[GGA-PBEsol] LaNi2B2C [I4/mmm]: volume = 11 Å³ per atom
[r2SCAN+rVV10] orthorhombic I4InLa [Amm2]: calculated band gap = 0.8 eV
[derived from r2SCAN+U and from harmonic phonons (PBEsol)] rhombohedral MgNiO6Ti2 [R3]: harmonic heat capacity per volume at 298 K by PBEsol = 3.05 MJ/(m³·K)
[r²SCAN] HoPd2Ge2 [P4/nmm]: volume = 18 Å³ per atom [lab value: HoPd2Ge2 (I4/mmm): volume 17.78 Å³/atom (diffraction)]
[Boltzmann equation in PET-MAD, on a structure that the potential relaxed and DFT didn't] orthorhombic Ba3OSi [Pnma], temperature: 300: share of the lattice thermal conductivity that is tunnelling between modes at 300 K by the Boltzmann equation in a learned potential = 19 %, share of the heat-carrying phonons' scattering that is by four-phonon collisions at 300 K by the Boltzmann equation in a learned potential = 12 %, free path beyond which half of the heat is carried at 300 K by the Boltzmann equation in a learned potential = 6.3 nm
[r²SCAN] LaTcAsO [P4/nmm]: volume = 19 Å³ per atom
[PBE0] Ba2Ti2SiO8 [Pc]: energy of formation = -3.2 eV per atom
[r²SCAN] monoclinic CdGe2MnNa [P21/m]: energy of formation = -0.1 eV per atom
[GGA-PBEsol] rhombohedral HLi5 [R-3m]: logarithmic mean energy of the phonons that couple = 20.4 meV, London penetration depth without defects = 46 nm, coherence length without defects = 210 nm, spread of the superconducting gap over the Fermi surface = 110 %, product of λ and the phonons' mean square energy = 819 meV²
[r²SCAN] cubic AlAuGa [F-43m]: density = 8.90 g/cm³, energy above competing phases = 3 meV/atom, cohesive energy = 3.64 eV/atom, states at Fermi level = 0.28 per eV per atom
[r2SCAN+rVV10] KMn2PSe [Cmcm]: density = 3.81 g/cm³, cohesive energy = 3.73 eV/atom
[r²SCAN] Li2BeH4 [Pc]: net moment = 0.0 μB per atom
[Boltzmann equation in PET-MAD, on a structure that the potential relaxed and DFT didn't] triclinic F3GaLi [P-1], temperature: 300: share of the lattice thermal conductivity that is tunnelling between modes at 300 K by the Boltzmann equation in a learned potential = 23 %, share of the heat-carrying phonons' scattering that is by four-phonon collisions at 300 K by the Boltzmann equation in a learned potential = 21 %, free path beyond which half of the heat is carried at 300 K by the Boltzmann equation in a learned potential = 6.1 nm
[r2SCAN+rVV10] tetragonal Ag2Cl4Pd [P4/mmm]: volume = 22 Å³ per atom [lab value: Ag2Cl4Pd (Cmce): volume 23.43 Å³/atom (diffraction)]
[r²SCAN] orthorhombic CaO3Sn [Imma] (remark: with a line 98% as strong at 642 cm⁻¹): strongest infrared line = 316 cm⁻¹
[HSE06] monoclinic KP2S6Sb [P21]: calculated band gap = 3.1 eV [lab value: optical gap 2.9 eV (give or take 0.1, at room temperature, by diffuse reflectance, on a powder)]
[derived from G0W0@r2SCAN] hexagonal AuCN [P6mm]: calculated mismatch between the G0W0 gap and 1.7 eV = 0.82 eV
[r²SCAN] monoclinic BeCsNbO4 [P21]: energy of formation = -2.7 eV per atom
[GGA-PBEsol] monoclinic BaHf3S6 [C2/m]: energy of formation = -1.8 eV per atom
[GGA-PBEsol] Sr2CuZnSi2 [P-6m2]: lowest plasma frequency of any direction = 0.26 eV, highest plasma frequency of any direction = 4.42 eV, root-mean-square Fermi velocity = 6.77 10⁵ m/s, resistivity times mean free path = 27.3 10⁻¹⁶ Ω m², resistivity times mean free path, along the best axis = 18.3 10⁻¹⁶ Ω m², spin polarisation of the current, negative for the minority spin = 0.0 %
[r²SCAN] Li3Lu2Te4 [R-3m]: calculated band gap = 0.0 eV
[HSE06] monoclinic BHgO3Zn [Cm]: calculated least direct gap = 3.79 eV
[r²SCAN] Na4Al3Ge3O12Cl [P-43n]: net moment = 0.0 μB per atom
[r²SCAN] NiAsS [P213] (remark: the magnetic order is undecided): largest atomic moment = 0.36 μB, magnetisation = 0.10 T, size of the spin polarisation at Fermi level = 27 %, lead of parallel spins over the best other order = 1 meV per magnetic atom